| Crystal | Symmetry | Method | Remark | Volume [Å³/atom] | experiment |
|---|---|---|---|---|---|
| CuAu-ordered AlGaAs2 | P-4m2 | PBEsol+D3(BJ) | - | 22.6 | - |
| rutile SnO$_{2}$ | P4$_{2}$/mnm, No. 136 | revPBE+D3(BJ) | - | 12.5 | volume = 11.97 Å³/atom (diffraction) |
| monoclinic PdTaNbSe$_{6}$ | Cm, No. 8 | PBE+D3(BJ) | - | 21.2 | - |
| hexagonal MoW$_{3}$O$_{8}$ | P$\bar{6}$m2, No. 187 | PET-OMAD-S+D3(BJ) (machine-learned potential) | - | 11.3 | - |
| orthorhombic K$_{4}$Ag$_{2}$SbAs | Amm2, No. 38 | SevenNet-l3i5 (machine-learned potential) | - | 33.2 | - |
| cubic Ga$_{4}$Sb$_{3}$P | P$\bar{4}$3m, No. 215 | PET-OMat-S (machine-learned potential) | - | 27.6 | - |
| monoclinic Cs$_{3}$La$_{2}$LuS$_{6}$ | C2/m, No. 12 | GGA-PBEsol | - | 29.9 | - |
| LaAlTa2O8 | Cm | GGA-PBE | - | 14.9 | - |
| monoclinic Pb$_{5}$S$_{4}$Te | C2/m, No. 12 | DFT-LDA | - | 25.9 | - |
| orthorhombic ZrPtSi$_{2}$ | Pmc2$_{1}$, No. 26 | PET-OMat-S (machine-learned potential) | doubtful: it relaxed to a cell whose proportions differ from the given one's by over 8% | 16.9 | - |
| monoclinic SnGeSeTe | Pm, No. 6 | r2SCAN+rVV10 | - | 27.9 | - |
| Hf6ZrTiC2N6 | Pm | GGA-PBE | - | 11.8 | - |